First-principles data

According to rev-vdW-DF2, rhombohedral SnNS3 (R-3) has a V/N of 19.9 Å³/atom. According to PET-OMat-S (machine-learned potential), trigonal Rh4NiCu5 (P3m1) (ε_biax = -1% in the (0001) plane) has a V/N of 12.7 Å³/atom. At the r²SCAN level, orthorhombic Y2TaCo2 (Immm) (ε_biax = +3% in the (001) plane) shows a V/N of 19.8 Å³/atom. At the GGA-PBEsol level, V2AlC MAX phase (P6_3/mmc) shows a V/N of 11.7 Å³/atom. According to r²SCAN, monoclinic V2W2Mo3 (C2/m) (ε_biax = -0.75% in the (001) plane) has a V/N of 14.9 Å³/atom. At the HSE level, monoclinic Cu4AlInS6 (Cm) shows a V/N of 19.2 Å³/atom. When C12H30I4N2 (C2/m) at ambient pressure is measured, the volume is 11.72 Å³/atom (295 K, diffraction). At the r2SCAN+D3(BJ)-ATM level, monoclinic C12H30I4N2 (C2/m) (at 6 gigapascals) shows a V/N of 8.6 Å³/atom. According to HISS, tetragonal Zn3BeN2O (P4/mmm) has a V/N of 10.0 Å³/atom. At the rVV10 level, triclinic C10H10Cl2CdN6O2 (P-1) (at 3 gigapascals) shows a V/N of 9.6 Å³/atom. At the WC level, Sn3SeTe2 (I4/mmm) shows a V/N of 29.4 Å³/atom. According to GGA-PBEsol, orthorhombic CsAuHgTe2 (Cmme) has a V/N of 36.0 Å³/atom. According to OFR2, trigonal TiNb3CN3 (P3m1) has a V/N of 10.6 Å³/atom. At the r2SCAN+D3(BJ) level, SiCl3 (R-3) shows a V/N of 28.3 Å³/atom. According to GGA-PBEsol, In5Ga3N8 (C222) has a V/N of 11.4 Å³/atom. When unstrained Li2O (Fm-3m) is measured, the volume is 8.18 Å³/atom (diffraction). According to HSE, anticotunnite Li2O (ε_biax = +3% in the (100) plane) has a V/N of 7.9 Å³/atom. According to PET-OMat-S (machine-learned potential), tetragonal NbCo4Ge3 (I4/mmm) has a V/N of 12.8 Å³/atom. At the GGA-PBEsol level, cubic HfPt7 (Fm-3m) shows a V/N of 15.4 Å³/atom. Measurements on unstrained NiS (P63/mmc) find a volume of 13.60 Å³/atom (diffraction). According to DFT-LDA, NiAs-type NiS (ε_biax = -1.5% in the (0001) plane) has a V/N of 12.1 Å³/atom. According to DFT-LDA, tetragonal SrMnP (P4/nmm) (at 4.5 gigapascals) has a V/N of 18.9 Å³/atom. According to r2SCAN+D3(BJ), monoclinic ZrTeS2 (Pm) has a V/N of 24.0 Å³/atom. At the r²SCAN level, monoclinic Sr2UP2O10 (C2/m) shows a V/N of 14.1 Å³/atom. According to GGA-PBEsol, LiCaFeO3 (C2) (remark: doubtful: it relaxed to a cell whose proportions differ from the given one's by over 8%) has a V/N of 11.0 Å³/atom. Measurements on unstrained MoSi2 (I4/mmm) find a volume of 13.42 Å³/atom (diffraction). At the HSE level, C40 MoSi2 (uniaxially strained by +3% along [0001]) shows a V/N of 13.4 Å³/atom. At the PET-OMat-S (machine-learned potential) level, FePt2Ag (P4/mmm) shows a V/N of 15.3 Å³/atom.